DFT results

* beta1-AlCu$_3$ in No. 225, neutral vacant aluminum site (Va$_\text{Al}$), Al-rich limit: r2SCAN unrelaxed formation energy E$_f$ 2.09 eV, change in total magnetization 0.0 μ_B
* m-zirconia, silicon–titanium defect pair (Si$_\text{Zr}$–Ti$_\text{Zr}$): HSE06 (remark: some electrons of Si_Zr–Ti_Zr(-3) may be the host's own; some electrons of Si_Zr(-2) may be the host's own) association energy for Fermi energy at the conduction band edge (positive = bound) -0.16 eV
* PtCu$_2$Cl$_6$ in No. 148: r2SCAN+rVV10 minimum copper–chlorine bond distance d$_{min}$ 2.21 angstrom, minimum platinum–chlorine bond distance d$_{min}$ 2.36 angstrom
* magnesium cyanamide (MgCN$_2$) in No. 166, substitutional vanadium impurity at the magnesium site: r2SCAN with HSE06 band edges emission FWHM at room temperature for electron capture in charge state +1 0.66 eV
* ordered zincblende SiGe, Na$_\text{i}$ diffusion, singly positive: r2SCAN migration barrier in all three dimensions 1.10 eV
* FeP$_3$O$_{11}$ in No. 15, (11-1) slab, top layer O, then a half layer of O, O, P, a half layer of O, O, O and P, from the bulk band edges: HSE06 VBM depth below vacuum 10.80 eV
* Ti$_2$NiS$_4$ in No. 12, (100) slab, top layer a half layer of Ni, then 2 S: r2SCAN vacuum work function 4.67 eV
* ruthenium ditelluride (RuTe$_2$) in No. 12: r2SCAN+rVV10 atomic volume 24.8 Å^3/atom [experimental value: RuTe2 (Pnnm): volume 22.66 Å³/atom (diffraction)]
* diamond cubic Si in Fd-3m, Pt on Si's site next to interstitial Si: HSE06 (remark: Pt_Si–Si_i(0) has rearranged away from the named sites; shallow levels aren't counted) lowest stable net charge 0 e
* Au$_2$PtMgO$_4$ in No. 10, (001) slab, top layer 2 Au, then 2 O, from the bulk band edges: HSE06 VBM depth below vacuum 5.16 eV
* Fe$_4$BaO$_7$ in No. 176, (10-11) slab, top layer O, then O and Fe: r2SCAN+U sphere-integrated magnetic moment of the topmost iron atoms 3.51 μ_B
* CdMg$_2$TeSe$_2$ in No. 36, vacancy-mediated magnesium self-diffusion, ion charge: 2, path: the easiest that leads in all three directions: r2SCAN+rVV10 on a learned potential's paths energy barrier for 3D migration 1.14 eV